DFT results

| crystal | symmetry | experimental value | functional | volume [Å³ per atom] |
|---|---|---|---|---|
| Hf2NbZn | #123 | - | r²SCAN | 18.9 |
| Rh | #166 | Rh (Fm-3m): volume = 13.75 Å³/atom (diffraction) | r2SCAN-L | 14.1 |